DFT results

Calculations on half-Heusler MgCuSb with DFT-PBEsol (remark: without LO-TO splitting) yield a highest zone-center phonon of 217 cm-1. Calculations on Sr2CuFeO3Se (P4/nmm) (on the lattice of Ca2CuFeO3Se) with DFT-HSE06 yield a magnetic moment of 0.62 μB/atom. With r2SCAN+rVV10, we obtain for carbon dioxide (CO2) (P4_2/mnm, No. 136) (under an applied pressure of 1 GPa) a volume of 12.3 Å³/atom. In experiments on CO2 (Pa-3) at ambient pressure, the volume is 14.82 Å³/atom (150 K, diffraction). With RPA@r2SCAN, we obtain for H2Hg2O3 (P-3m1, No. 164) (remark: doubtful: it includes the strain energy of another functional's geometry) a formation energy of -0.52 eV/atom.